Simulation summary

With SevenNet-l3i5 (machine-learned potential), we obtain for tetragonal titanium niobium molybdenum nitride (Ti4NbMo3N4) [I4mm, No. 107] (remark: doubtful: the cells may differ in a second way, such as a distortion that only some of them made, so their differences needn't come from the stated change) an energy of mixing from TiMoN and TiNbN in the P4/nmm structure of 34.91 meV/atom. Calculations on chalcopyrite MgGeP2 (+0.8% uniaxial deformation along [001]) with DFT-PBEsol yield a calculated smallest direct gap of 1.348 eV. Experimentally, unstrained MgGeP2 (sphalerite, F-43m) has a band gap of 2.0 eV. Calculations on wurtzite ZnTe [P63mc] (+2% biaxial strain in the (11-20) plane) with HLE17 yield a calculated band gap of 1.6 eV. In the lab, ZnTe (P63mc) shows a band gap of 2.3 eV (nanostructure, micro-photoluminescence of single nanowires at room temperature). Calculations on cubic ordered FrBa0.5Sr0.5F3 [Fm-3m, No. 225] (-2% (111) biaxial strain) with DFT-HSE06 (remark: doubtful: the cell may not be fully relaxed) yield a lattice constant a of 9.847 Å, a density of 5.467 g/cm³, a mean distance to the nearest neighbour of 2.611 Å, a shortest distance from Fr to its first shell of neighbours of 3.431 Å, a longest distance from Fr to its first shell of neighbours of 3.566 Å and a strain normal to the (111) plane of 2.353 %. With HISS, we obtain for ZnSnSb2 [I-42d] (-2% uniaxial strain along [110]) a calculated band gap of 0.8 eV. In experiments on unstrained ZnSnSb2 (chalcopyrite, I-42d), the band gap is 0.4 eV. With WC, we obtain for Ca4SeTe3 [Cmmm] a volume of 30 Å³/atom. Calculations on BeZn2 [I4/mmm] with DFT-r2SCAN yield a resistivity times mean free path, ρλ (along c) of 9.448 10⁻¹⁶ Ω m². Calculations on ScTaO4 [P21/c] with evGW0@r2SCAN yield a calculated smallest direct gap of 4.471 eV. Calculations on orthorhombic ordered RbKSe0.5S0.5 [Pmn2_1, No. 31] with PET-OMat-S (machine-learned potential) yield a volume of 36 Å³/atom. Calculations on orthorhombic barium calcium mercury antimonide (BaCaHgSb2) [Cmc2_1, No. 36] with SevenNet-0 (machine-learned potential) yield a volume of 34 Å³/atom. Calculations on CaLuS2 [P4/mmm] with WC yield a volume of 20 Å³/atom. With DFT-HSE06, we obtain for hexagonal Sc-Cu-Sn compound ScCuSn [P6_3mc, No. 186] (fixed ScPtSn cell) a calculated band gap of 0.0 eV. Calculations on monoclinic ZnSrSeO5 [C2/c, No. 15] with DFT-HSE06 yield an energy of formation of -1.4 eV/atom. With DFT-PBEsol, we obtain for monoclinic barium titanium niobium oxide (BaTiNb2O8) [C2/m, No. 12] an energy of formation of -2.9 eV/atom. With DFT-HSE06, we obtain for tetragonal Ta-Au compound TaAu3 [I4/mmm, No. 139] (remark: doubtful: it includes the strain energy of another functional's geometry) an energy of formation of 0.0 eV/atom. With DFT-r2SCAN, we obtain for rhombohedral cesium yttrium sulfide (CsYS2) [R-3m, No. 166] a static permittivity of 12. Calculations on InAuSb2 [Cmmm] with optB88-vdW yield a calculated band gap of 0.0 eV. Calculations on orthorhombic titanium cobalt phosphide (Ti2CoP) [Amm2, No. 38] with SevenNet-0 (machine-learned potential) yield a shear modulus (Hill average) of 47.13 GPa, a Young's modulus (Hill average) of 129.9 GPa, a Poisson's ratio (Hill average) of 0.378, a longitudinal speed of sound in a polycrystal of 6.553 km/s, a transverse speed of sound in a polycrystal of 2.903 km/s and an elastic Debye temperature of 406.9 K. With DFT-PBEsol, we obtain for Sc4PAs3 [Cmmm] (-1.5% uniaxial strain along [010]) a volume of 19 Å³/atom. With DFT (LDA), we obtain for rhombohedral CsIO3 [R3m, No. 160] a volume of 18 Å³/atom. Measurements on it find a volume of 20.37 Å³/atom (296 K, diffraction). With r2SCAN+D3(BJ), we obtain for WCl6 [R-3] (at 8 GPa) (remark: without LO-TO splitting) a top optical phonon of 446 cm-1. As measured, WCl6 (R-3) at ambient pressure has a highest zone-centre phonon of 409 cm⁻¹ (powder, 295 K, FT-Raman). With MACE-MPA-0 (machine-learned potential), we obtain for monoclinic Ta-Nb-Au compound TaNb3Au [Cm, No. 8] a bulk modulus of 164 GPa. With WC, we obtain for tetragonal Ta-V-Mo compound Ta3VMo2 [P4/mmm, No. 123] a calculated band gap of 0.0 eV. With SevenNet-l3i5 (machine-learned potential), we obtain for monoclinic ordered Cd0.2Hg0.8Se0.2S0.4Te0.4 [Cm, No. 8] a shear modulus (Hill average) of 12.14 GPa, a Young's modulus (Hill average) of 33.04 GPa, a highest zone-centre vibration of the computed cell of 248.8 cm⁻¹, an energy of mixing from CdHg4Se3Te2 and CdHg4S3Te2 in the Cm structure of -1.579 meV/atom, a Poisson's ratio (Hill average) of 0.361 and a longitudinal speed of sound in a polycrystal of 2.832 km/s.